DFT results

* orthorhombic Hf2ZrZnN [Cmcm, orthorhombic]: the bands' velocities (r²SCAN, with PBEsol's spin-orbit correction) plasma energy ħω_p calculated with r2SCAN, including any SOC shift 3.72 eV
* (100) monoclinic Sc5Co2 surface [C2/c, monoclinic], no spin: r2SCAN meta-GGA workfunction 2.81 eV
* monoclinic Bi4As3Se [Pm, monoclinic]: r²SCAN, intrinsic part, bands filled at 300 K spin Hall conductivity σ_SH from the r2SCAN meta-GGA 328 ħ/e S/cm, r2SCAN spin Hall conductivity with spin polarization parallel to the spin current 163 ħ/e S/cm
* HP-LaPtSn: r²SCAN, with independent particles 193 nm k value of the film 2.24, index of refraction of the film at 193 nm 1.18, thickness giving an optical density (OD) of 3 at a wavelength of 193 nm 50 nm
* cubic Ta4W3Ru [Im-3m, cubic], spin-orbit: if heavy: the Boltzmann equation for a metal (r²SCAN, scaled by Ziman's formula, with PBEsol's spin-orbit correction) Ziman resistivity ρ_e-ph at T = 77 K (r²SCAN plus SOC correction, if any) 0.89 μΩ·cm
* tetragonal TiSnO4 [P-42_1m, tetragonal], temperature: 300, grain: 20: r2SCAN meta-GGA r2SCAN Boltzmann-transport lattice thermal conductivity κ_l along the best-conducting direction at 300 K 7.89 W/(m K), lattice contribution to the thermal conductivity at 300 K (directional average, single isotope per element, r2SCAN + BTE) 7.77 W/(m K), four-phonon contribution to the total scattering rate of heat-carrying phonons at 300 K (BTE, r2SCAN) 12.2 %, thermal-conductivity-weighted median phonon mean free path at 300 K from r2SCAN BTE calculations 19.9 nm, aa component of the lattice thermal conductivity tensor at 300 K (BTE with r2SCAN force constants) 7.89 W/(m K), r2SCAN lattice thermal conductivity κ_L in the b direction at 300 K from the phonon Boltzmann equation 7.89 W/(m K)
* orthorhombic K2SiN2 [Ibam, orthorhombic]: Boltzmann equation in r²SCAN wave-like tunneling fraction of the lattice thermal conductivity at 300 K from the Boltzmann transport equation with r2SCAN 4.35 %, anisotropy factor κ_lat(max)/κ_lat(min) at T = 300 K from the BTE with the r2SCAN meta-GGA 15.08, lattice thermal conductivity along the least conductive direction at 300 K (BTE, r2SCAN) 1.21 W/(m K), mode-averaged phonon linewidth normalized by frequency at 300 K with the r2SCAN meta-GGA 3.2 %, directionally averaged lattice contribution to the thermal conductivity at 300 K (DFT, r2SCAN) 6.97 W/(m K)
* (001) tetragonal NaLaSe4 surface [P4/nbm, tetragonal]: r²SCAN+rVV10 surface energy σ 0.43 J/m2
* orthorhombic TmRhGe [Pnma, orthorhombic]: r2SCAN meta-GGA hardening of the highest Raman-active phonon for 1% linear compression 12.8 cm-1
* trigonal Fe2Co3Ga [P-3m1, trigonal]: r2SCAN meta-GGA bulk modulus 208 GPa
* kyawthuite (BiSbO4) [C2/c]: HSE06 with independent particles Abbe number ν_d calculated with HSE06 bands 28.6, ion-clamped IPA dielectric constant computed on HSE06 bands 4.46
* (11-1) monoclinic Mg2Ge2As3P surface [C2, monoclinic]: r²SCAN+rVV10 surface energy σ 0.82 J/m2
* tetragonal Zn2SnSe4 [I-42m, tetragonal]: r²SCAN+rVV10 average volume per atom 25.2 Å3/atom
* tetragonal MgAl2SiN4 [I-42m, tetragonal]: PBEsol, with HSE06's band energies ρ_acoustic/ρ_total for holes, to the nearest 5% 25 %, hole momentum relaxation time 14 fs, mobility of holes in the c direction for tetragonal, trigonal or hexagonal symmetry 14 cm² V⁻¹ s⁻¹, hole mobility along the highest-mobility axis (full matrix elements) 14 cm² V⁻¹ s⁻¹, absolute value of the Seebeck coefficient S at p = 10¹⁸ cm⁻³ (p-type, same model) 710 μV K⁻¹, hole density-of-states effective mass (HSE06 bands) 7.92 m0
* YAu2Zn3 [P6/mmm], (10-11) surface: r2SCAN meta-GGA surface energy σ 1.32 J/m2
* tetragonal Tl2AlF5 [P4/mmm, tetragonal]: r2SCAN meta-GGA average volume per atom 18.2 Å3/atom; vs experiment: Tl2AlF5 (Cmcm): volume 19.32 Å³/atom (diffraction)
* (101) tetragonal MgZnSn2Sb4 surface [I-4, tetragonal]: r²SCAN+rVV10 (remark: may be polar) surface energy σ 0.68 J/m2
* orthorhombic MgScCrS4 [Imma, orthorhombic]: Boltzmann equation in r²SCAN wave-like tunneling fraction of the lattice thermal conductivity at 300 K from the Boltzmann transport equation with r2SCAN 2.01 %, average phonon linewidth-to-frequency ratio at 300 K from the Boltzmann transport equation with r2SCAN 0.83 %
* BiAl2Se4 [P4/nnc]: r²SCAN+rVV10, harmonic lowest cell-doubling phonon frequency (r2SCAN, negative if imaginary) 24 cm-1, max. phonon frequency at q = 0 (r2SCAN, without NAC) 449 cm-1, r2SCAN frequency of the lowest optical mode at Γ (negative values denote imaginary frequencies) 34 cm-1, average phonon frequency (r2SCAN) 181 cm-1, r2SCAN zero-point vibrational energy 33.7 meV per atom, ω_upper/ω_lower of the lowest phonon gap (r2SCAN+vdW, 1 for no gap) 1.378
* Heusler YAu2In [Fm-3m]: r2SCAN meta-GGA magnetization M 0.00 Bohr magnetons per atom
* tetragonal W2MnB2 [P4/mbm, tetragonal]: r²SCAN+DMFT at 600 K with a fixed double counting visible light transmittance of a 10 nm metal film (DMFT) 19 %, energy gap of the paramagnetic phase in the DMFT optical-response calculation 0.0 eV, optical spectral weight ratio SW_DMFT/SW_band (0.5 eV cutoff) 69 %, absorption coefficient at a wavelength of 5000 nm from dynamical mean-field theory 34.9 per μm, reflectivity at 5000 nm (DMFT) 87 %, DMFT solar absorptance of a flat surface 38.9 %
* triclinic Na2Se2O7 [P-1, triclinic]: r2SCAN meta-GGA average volume per atom 14.0 Å3/atom
* (103) orthorhombic Y2Ga surface [Pnma, orthorhombic]: r²SCAN+rVV10 surface energy σ 1.33 J/m2
* tetragonal iron monoaluminide [P4/mmm, tetragonal]: r2SCAN meta-GGA highest magnetic moment on any atom 2.26 μB, spontaneous magnetization 0.00 T, magnitude of the spin polarization at the Fermi level 0.00 %, lowest energy among non-FM spin configurations, referenced to FM -176 meV per magnetic atom; vs experiment: FeAl (Pm-3m): ordered moment 0 μB (for Fe)
* tetragonal Sb2O2Se [I4/mmm, tetragonal]: r2SCAN meta-GGA magnetization M 0.00 Bohr magnetons per atom
* SiTeS [C2/m]: r2SCAN meta-GGA average volume per atom 32.8 Å3/atom
* cubic beryllium telluride [F-43m, cubic]: r2SCAN meta-GGA optical dielectric constant calculated with r2SCAN 6.89; vs experiment: electronic permittivity 7 (zinc blende, 298 K, infrared reflection)
* chalcopyrite magnesium silicon diphosphide [I-42d, tetragonal]: HSEsol electronic contribution to the dielectric constant 7.59, lowest optical phonon frequency ω_opt(Γ) 127 cm-1, highest zone-centre phonon wavenumber with the longitudinal-optical (LO) correction 539 cm-1; vs experiment: electronic permittivity 7.423 (single crystal, in the basal plane, ellipsometry)
* tetragonal HfTiIr [I4mm, tetragonal]: r²SCAN, for the best-conducting or the mean polarisation (remark: above a zero of ε1 at 0.47 eV that is too damped to count) energy of the lowest-lying plasmon mode for the most conducting or the mean polarization 14.99 eV
* (110) tetragonal LiZn2GaS4 surface [I-42m, tetragonal]: r2SCAN meta-GGA surface energy σ 0.57 J/m2
* (301) tetragonal CoPt8 surface [I4/mmm, tetragonal]: r2SCAN meta-GGA workfunction 5.55 eV
* tetragonal Pd3Pt2 [I4/mmm, tetragonal]: DFT (PBEsol) magnetization M 0.00 Bohr magnetons per atom